First-principles data

- Ga3AlO6 (R3): DFT (r2SCAN) Debye characteristic temperature from elastic data 698.4 K
- orthorhombic Cd2Hg2ZnSe5 (Imm2, No. 44): DFT-PBEsol mean atomic volume 27 Å³/atom
- trigonal CdZnSSe (P3m1, No. 156), at 1 GPa: DFT-PBE computed minimum direct band gap 0.710 eV; vs observed: Cd0.5Zn0.5S0.5Se0.5 (wurtzite, P63mc): band gap 2.43 eV (film, 300 K, optical transmission)
- PtNi3Al4 (R3): DFT-PBEsol crystallographic density D_x 7.815 g/cm3, average distance from each atom to its closest neighbor 2.426 angstrom, cell length a 6.590 angstrom, lattice constant c 8.120 angstrom, ⟨d_NN⟩ (Al site, 13-fold coordination) 2.680 angstrom
- hexagonal TaNbP2 (P-6m2, No. 187): DFT-PBEsol DOS near E_F (about ±0.2 eV) 0.187 states/eV per atom
- orthorhombic ZrMoO6 (Pmm2, No. 25), -2% biaxial strain in the (100) plane: DFT-PBEsol mean atomic volume 15 Å³/atom
- trigonal Ca3MnNb2O9 (P-3m1, No. 164): PBE+U computed gap between occupied and unoccupied bands at the sampled k-points (may overestimate the band gap, reported as 0 below 0.1 eV) 1.53 eV
- fluorite-type platinum dialuminide: DFT-PBE incompressibility 130 GPa
- tetragonal lithium calcium germanate (I-42m, No. 121), -0.5% biaxial strain in the (001) plane: DFT-PBE (remark: doubtful) hole effective mass m_h* harmonically averaged over directions 3.389 m_e
- tetragonal TaSbO5 (I4mm, No. 107): DFT-PBE (remark: without LO-TO splitting) highest-frequency Γ mode without LO–TO splitting 982 cm⁻¹
- rhombohedral PdSnSb2 (R3m, No. 160): DFT-PBEsol heat of formation 0.0 eV per atom
- NaSbS3 (R3c): SevenNet-0+D3(BJ) (machine-learned potential) mean atomic volume 23 Å³/atom